Calculated properties

| formula | space group | system | functional | result | experiment |
|---|---|---|---|---|---|
| trigonal Li5(CN2)N | P3m1 | spin-restricted | DFT-r2SCAN | atomic volume 10 Å³ per atom | - |
| Li2YRh3O8 | R-3m | double counting: following, kelvin: 600 | PBEsol+DMFT at 600 K, paramagnetic | paramagnetic DMFT band gap 0.0 eV; DMFT mass enhancement 1.4; Sommerfeld parameter γ per f.u. in dynamical mean-field theory (DMFT) 22.9 mJ/(mol K²); DMFT long-time local moment along one axis in the paramagnetic state, maximum over sites 0.3 Bohr magnetons; largest equal-time local moment ⟨m_z²⟩^(1/2) from dynamical mean-field theory (DMFT) 1.27 Bohr magnetons | - |
| orthorhombic Gd2RuC2Br | Amm2 | - | r²SCAN+rVV10 | ΔEf -0.7 eV atom⁻¹ | - |
| Gd3C2F | P-3m1 | - | DFT-r2SCAN | volumetric mass density 8.25 g/cm³; energy relative to competing phases 32 meV atom⁻¹; cohesive energy of the solid 5.95 eV atom⁻¹; density of states at the Fermi energy 0.05 per eV per atom | - |
| monoclinic Na2ZrSe3 | C2/m | - | r²SCAN+rVV10 | ΔEf -1.5 eV atom⁻¹ | - |
| Sm2Tc2O6N | I41md | - | DFT-r2SCAN | volumetric mass density 7.23 g/cm³; density of states at the Fermi energy 0.074 per eV per atom | - |
| trigonal NaLi2AlH6 | P-3 | - | DFT-r2SCAN | energy relative to competing phases 14 meV atom⁻¹ | - |
| monoclinic Ba2V3O9 | P21 | - | r²SCAN+U | maximum altermagnetic spin splitting 0.01 eV; average AM spin splitting 0.003 eV; energy gain of the most stable altermagnetic configuration over the lowest non-altermagnetic one 0.0 meV per magnetic atom | - |
| trigonal TlPt2S3 | P-3m1 | - | r²SCAN+rVV10 | atomic volume 21 Å³ per atom | - |
| rhombohedral Na2CuFeO4 | R-3m | - | r²SCAN+U | calculated band gap 0.8 eV | - |
| tetragonal CsTl2VS4 | I-42m | - | DFT-PBE | volumetric mass density 4.77 g/cm³; energy relative to competing phases 13 meV atom⁻¹; cohesive energy of the solid 3.61 eV atom⁻¹ | - |
| tetragonal CaNi4Pt4Al4 | I4/mmm | - | DFT-PBE | ΔEf -0.6 eV atom⁻¹ | - |
| tetragonal SrRu2Si2 | I4/mmm | - | DFT-r2SCAN | magnetic moment 0.0 μ_B/atom | - |
| hexagonal BaMn3O4 | P63mc | - | r²SCAN+U | volumetric mass density 4.85 g/cm³; energy relative to competing phases 91 meV atom⁻¹ | - |
| orthorhombic Ca2MgF6 | Immm | - | r²SCAN+rVV10 | atomic volume 12 Å³ per atom | - |
| trigonal Bi4FeSe4 | P-3m1 | - | DFT-r2SCAN | magnetic moment 0.0 μ_B/atom | - |
| monoclinic YAc3Te6 | P21/m | - | r²SCAN+rVV10 | magnetic moment 0.0 μ_B/atom | - |
| trigonal NaFeO2 | P3121 | - | r²SCAN+U | atomic volume 13 Å³ per atom | NaFeO2 (Pna21): volume 13.60 Å³/atom (diffraction) |
| ScZrCo2Ga2 | Pmn21 | - | DFT-PBE | atomic volume 16 Å³ per atom | - |
| orthorhombic BiSeI | Pnma | - | rev-vdW-DF2 | volumetric mass density 6.97 g/cm³; energy relative to competing phases -11 meV atom⁻¹ | density 7.16 g/cm³ (298 K, X-ray) |
| orthorhombic SrAl2S4 | Cccm | - | DFT-HSE06 | calculated smallest valence-to-conduction band separation at the same k-point 5.02 eV | - |
| orthorhombic Mo2NiB2 | - | - | DFT-PBE | atomic volume 10 Å³ per atom | volume 10.23 Å³/atom (diffraction) |
| Y2ZnO2Cl4 | P-4m2 | - | r²SCAN+rVV10 | volumetric mass density 3.89 g/cm³; energy relative to competing phases 23 meV atom⁻¹; cohesive energy of the solid 5.16 eV atom⁻¹ | - |
| As2O3 | Cc | - | DFT-HSE06 | calculated smallest valence-to-conduction band separation at the same k-point 5.38 eV | As2O3 (monoclinic, P21/c): band gap 4.0 eV |